DFT results

When MoSi2 (I4/mmm) is measured, the volume is 13.42 Å³/atom (diffraction). HSE06 gives beta-moly disilicide a volume of 13.2 Å³ per atom.
r2SCAN gives PdAu7 in Fm-3m a volume of 17.2 Å³ per atom.